| Compound | Space group | System | Theory | Remark | Result | measured |
|---|---|---|---|---|---|---|
| Ga4In2Se3Te3 | No. 8 | two-dimensional structure, 1 monolayer | r2SCAN+D3(BJ) | - | energy of formation -0.45 eV/atom | - |
| NbNi | No. 123 | (110)-oriented surface, 7.6 Å thick layer | DFT-HSE06 | - | calculated band gap 0.00 eV | - |
| Zr2TiS6 | - | neutral Zr vacancy in a sheet, 27-atom cell | DFT-r2SCAN | doubtful | ionization energy 6.70 eV | - |
| hafnium diboride (HfB2) | No. 164 | Al(B), 1 in every 36 substituted | DFT-HSE06 | - | density of states within about 0.4 eV of the Fermi level 0.081 states/eV per atom | - |
| BaO6PbZr2 | No. 44 | - | DFT (LDA) | - | energy of formation -3.36 eV/atom | - |
| nickel (Ni) | - | - | DFT-r2SCAN | - | net moment 0.72 μB/atom | saturation moment per atom = 0.606 μB (at absolute zero) |
| Ir3PtSi4Zr2 | No. 21 | - | r2SCAN-L | - | density of states within about 0.4 eV of the Fermi level 0.396 states/eV per atom | - |
| Ru3ScSn2 | No. 164 | (10-10)-oriented surface, 11.7 Å thick layer | DFT-r2SCAN | - | work function 3.96 eV | - |
| Ru2V3W | No. 65 | (010)-oriented surface, 12.7 Å thick layer | DFT (LDA) | doubtful: it includes the strain energy of another functional's geometry | surface energy 3.36 J/m2 | - |
| Mg3Sr4 | No. 65 | In(Mg), 1 in every 12 substituted | DFT-HSE06 | doubtful | substitution energy -0.74 eV | - |
| Cu2LaNi | No. 2 | (001)-oriented surface, 6.0 Å thick layer | DFT-HSE06 | - | density of states within about 0.2 eV of the Fermi level 0.695 states/eV per atom | - |
| Ir5MgMo4 | No. 123 | (110)-oriented surface, 3.9 Å thick layer | DFT-r2SCAN | - | surface energy 2.96 J/m2 | - |
| LiVF4 | Cmmm | (100) surface, 9.6 Å film | DFT-r2SCAN | - | work function 7.23 eV | - |
| AgBr2Cs | - | (100)-oriented slab, with a thickness of about 10 Å | HSEsol | - | electron affinity 2.76 eV | - |
| Be8O7P | No. 9 | intermediate pair | PET-OMat-S (machine-learned potential) | doubtful: the cell, or its vacuum, may be too small for this result | interaction energy of the pair (negative for attraction) -1.179 eV | - |
| Ir4Ti4Zr5 | No. 87 | (101)-oriented surface, 7.9 Å thick layer | MS1 | doubtful: it includes the strain energy of another functional's geometry | surface energy 1.88 J/m2 | - |
| Ga2GeO8Sc2 | No. 12 | - | DFT-r2SCAN | - | lattice constant a 11.44 Å; lattice constant b 3.006 Å; lattice constant c 9.906 Å | - |
| Mg2STe | No. 122 | (110)-oriented surface, 6.4 Å thick layer | DFT-HSE06 | - | ionization energy 6.18 eV | - |
| TaNb5As2P4 | Cm | neutral Ta-on-Nb antisite (site 4 of 5), 36-atom cell, from the pure elements | SG4 | doubtful: it includes the strain energy of another functional's geometry | defect formation energy 0.22 eV | - |
| AlCaZn3 | No. 107 | In(Zn) (4-fold site), 1 in every 15 substituted | DFT-HSE06 | - | substitution energy -0.20 eV | - |
| BaEu2NiO5 | No. 71 | (100)-oriented surface, 3.8 Å thick layer | DFT-PBEsol | - | mean distance to the nearest neighbour 2.108 Å; distance between the film's outermost nuclei 3.069 Å; shortest distance between two atoms 1.983 Å | - |
| stannic sulfide (SnS2) | No. 122 | (110)-oriented surface, 10.1 Å thick layer | PET-OMat-S (machine-learned potential) | - | surface energy 0.49 J/m2 | - |
| BaPd2Sb2Zr | No. 164 | (10-10)-oriented surface, 11.8 Å thick layer | DFT (LDA) | - | surface energy 1.32 J/m2 | - |
| Al2CuSc3 | No. 123 | (101)-oriented surface, 6.1 Å thick layer | DFT-r2SCAN | - | work function 3.85 eV | - |
| CrFe6Mn3Mo2 | No. 71 | - | GAM | doubtful | density of states within about 0.4 eV of the Fermi level 0.950 states/eV per atom; spin polarisation near the Fermi level 10.17 %; largest spin moment on one atom 2.843 μB | - |
| Hg2Se4TeZn3 | No. 8 | Cd(Hg) (site 2 of 2), 1 in every 6 substituted | DFT-r2SCAN | - | lattice constant a 7.285 Å; lattice constant b 4.206 Å; lattice constant c 17.47 Å; mean distance from the doped site to its 4 nearest neighbours 2.623 Å; change in volume per atom -0.158 % | - |
| CuFeNi2Ru2 | No. 5 | - | v2-sregTM | not the ground state | net moment 0.41 μB/atom | - |
| O3OsSr | No. 12 | - | DFT-HSE06 | doubtful: it includes the strain energy of another functional's geometry | energy of formation -1.73 eV/atom | - |
| beta-mercury(II) sulfide | - | Te(Hg), 1 in every 16 substituted | HISS | doubtful | calculated widest gap near the Fermi level 0.840 eV | HgS (F-43m): optical gap = 0.54 eV (film, absorption edge from transmission and reflection) |
| Ba2FeO6Ru | No. 225 | F(O), 1 in every 24 substituted | DFT-PBEsol | not the ground state; doubtful | lattice constant a 7.956 Å; mean distance from the doped site to its 2 nearest neighbours 2.143 Å; change in volume per atom 0.708 % | - |
| Y6RuGa2 | P-62m | (10-10) surface, 13.4 Å film | SevenNet-l3i5 (machine-learned potential) | - | surface energy 0.77 J/m2 | - |
| MnNiS4 | No. 12 | two-dimensional structure, N = 2 layers | MS-PBEl | - | electron affinity 5.69 eV | - |